{"compound": "orthorhombic CsPdSe2Tl", "space_group": "Imm2", "method": "HSE", "calculated smallest valence-to-conduction band gap at the same k-point [eV]": 1.435}
{"compound": "3C-AlN", "system": "at 6 GPa", "method": "DD-PBE0", "calculated smallest valence-to-conduction band gap at the same k-point [eV]": 6.308, "measured": "AlN (F-43m): smallest direct gap = 5.93 eV (film, spectroscopic ellipsometry)"}
{"compound": "tetragonal Bi2ClLaO4", "space_group": "P4/mmm", "system": "+0.5% biaxial strain in the (001) plane", "method": "PBEsol+D3(BJ)-ATM", "calculated smallest valence-to-conduction band gap at the same k-point [eV]": 1.372, "measured": "unstrained Bi2ClLaO4 (P21/c): band gap = 2.79 eV (powder, optical absorption edge)"}
{"compound": "orthorhombic Ag2GeS4Sr", "space_group": "Pmn21", "system": "+3% biaxial strain in the (100) plane, other dimensions held", "method": "r²SCAN", "calculated smallest valence-to-conduction band gap at the same k-point [eV]": 1.867}
{"compound": "cubic double perovskite O6Pb2ScTa", "system": "at 6 GPa", "method": "BEEF-vdW", "calculated smallest valence-to-conduction band gap at the same k-point [eV]": 2.774}
{"compound": "tetragonal AlKTe2", "space_group": "P42/m", "system": "-3% biaxial strain in the (001) plane", "method": "M08-SO", "calculated smallest valence-to-conduction band gap at the same k-point [eV]": 4.545}
{"compound": "LiSb3O4Br2", "space_group": "Amm2", "method": "DD-RSH-CAM", "calculated smallest valence-to-conduction band gap at the same k-point [eV]": 3.917}
{"compound": "tetragonal CrKLiO4", "space_group": "I-4", "method": "HSE", "calculated smallest valence-to-conduction band gap at the same k-point [eV]": 4.676, "direction-averaged hole mass mh (harmonic mean) [m0]": 5.547}
{"compound": "orthorhombic BiCa2S5Tl", "space_group": "Cmc21", "system": "at 6 GPa", "method": "HSE", "calculated smallest valence-to-conduction band gap at the same k-point [eV]": 1.601}
{"compound": "tetragonal MgSSe4Zn4", "space_group": "I-4m2", "system": "on the lattice of CdZn4SSe4", "method": "HSE", "calculated smallest valence-to-conduction band gap at the same k-point [eV]": 2.760}
{"compound": "triclinic C14H14Cl2ZnN2O", "space_group": "P-1", "system": "on the lattice of C14H14Cl2HgN2O", "method": "DD-PBE0", "calculated smallest valence-to-conduction band gap at the same k-point [eV]": 4.140}
{"compound": "CaTeO4", "space_group": "I41/a", "method": "HSE06@PBE", "calculated smallest valence-to-conduction band gap at the same k-point [eV]": 3.866}
{"compound": "monoclinic CuO2Pt", "space_group": "P2/m", "method": "HSE", "calculated smallest valence-to-conduction band gap at the same k-point [eV]": 1.407}
{"compound": "orthorhombic AlCuTe2", "space_group": "Pmn21", "method": "SG4", "calculated smallest valence-to-conduction band gap at the same k-point [eV]": 0.286, "measured": "AlCuTe2 (I-42d): band gap = 2.06 eV"}
{"compound": "trigonal Bi4SiTe7", "space_group": "P-3m1", "method": "LC-ωPBE", "calculated smallest valence-to-conduction band gap at the same k-point [eV]": 4.778}
{"compound": "cubic Cs2I6Po", "space_group": "Fm-3m", "system": "+4.5% biaxial strain in the (110) plane", "method": "r²SCAN+D3(BJ)", "calculated smallest valence-to-conduction band gap at the same k-point [eV]": 1.951}
{"compound": "C16H4Br4N4", "space_group": "P-1", "system": "+3.6% biaxial strain in the (100) plane", "method": "LDA", "calculated smallest valence-to-conduction band gap at the same k-point [eV]": 1.642}
{"compound": "C10H8N2", "space_group": "P21/c", "method": "PBEsol+D3(BJ)", "calculated smallest valence-to-conduction band gap at the same k-point [eV]": 3.216}
{"compound": "tetragonal O6SrTi2Yb", "space_group": "I-42m", "system": "at 4 GPa", "method": "HSE", "remark": "4f levels left out", "calculated smallest valence-to-conduction band gap at the same k-point [eV]": 3.905}
{"compound": "rhombohedral Al7As3P2Sb2", "space_group": "R3m", "method": "GGA-PBEsol", "calculated smallest valence-to-conduction band gap at the same k-point [eV]": 0.552}
{"compound": "monoclinic C10H9NO2", "space_group": "P21", "system": "at 4 GPa", "method": "HSE06+D3(BJ)", "calculated smallest valence-to-conduction band gap at the same k-point [eV]": 3.748}
{"compound": "tetragonal Al4Se2SiSn", "space_group": "I-4", "method": "HSE", "calculated smallest valence-to-conduction band gap at the same k-point [eV]": 1.763, "direction-averaged hole mass mh (harmonic mean) [m0]": 0.481}
{"compound": "BaNiO3", "space_group": "P63mc", "system": "+1% biaxial strain in the (10-10) plane", "method": "LDA", "calculated smallest valence-to-conduction band gap at the same k-point [eV]": 1.083}
{"compound": "Cd2Pb2Se3Te", "space_group": "P3m1", "system": "on the lattice of Cd2Hg2Se3Te", "method": "HSE", "calculated smallest valence-to-conduction band gap at the same k-point [eV]": 2.051, "50th-percentile optical transition energy [eV]": 5.034}
{"compound": "triclinic La4O11Ta2", "space_group": "P-1", "method": "r²SCAN", "calculated smallest valence-to-conduction band gap at the same k-point [eV]": 3.753}
{"compound": "orthorhombic CCaO3", "space_group": "Pmmn", "system": "on the lattice of SrCO3", "method": "RS-DDH", "calculated smallest valence-to-conduction band gap at the same k-point [eV]": 7.814}
{"compound": "monoclinic AlBGaP3", "space_group": "Cm", "system": "on the lattice of GaAlBAs3", "method": "HSE", "calculated smallest valence-to-conduction band gap at the same k-point [eV]": 2.083, "direction-averaged hole mass mh (harmonic mean) [m0]": 0.261, "arithmetic mean of the Voigt and Reuss shear moduli [GPa]": 61.48, "aggregate Young's modulus Y (VRH) [GPa]": 137.7, "Hill-averaged Poisson ratio": 0.120, "longitudinal sound velocity vl (polycrystalline) [km/s]": 7.074}
{"compound": "tetradymite-type Bi2SeTe2", "system": "-0.75% uniaxial strain along [1-100]", "method": "r²SCAN+D4", "calculated smallest valence-to-conduction band gap at the same k-point [eV]": 0.516, "measured": "unstrained Bi2SeTe2 (R-3m): band gap = 0.3 eV"}
{"compound": "BaYAgSe3", "space_group": "Cmcm", "method": "r²SCAN", "calculated smallest valence-to-conduction band gap at the same k-point [eV]": 1.959}
{"compound": "orthorhombic Al2InN3", "space_group": "Amm2", "method": "HSE", "calculated smallest valence-to-conduction band gap at the same k-point [eV]": 2.826}
{"compound": "MgGeN2", "space_group": "R-3m", "system": "+0.5% uniaxial strain along [1-100]", "method": "DD-r²SCANH", "calculated smallest valence-to-conduction band gap at the same k-point [eV]": 4.894, "measured": "MgGeN2 (Pna21): band gap = 4.28 eV (film, optical transmittance)"}
{"compound": "trigonal OSeSn", "space_group": "P31", "method": "HSE", "calculated smallest valence-to-conduction band gap at the same k-point [eV]": 2.357}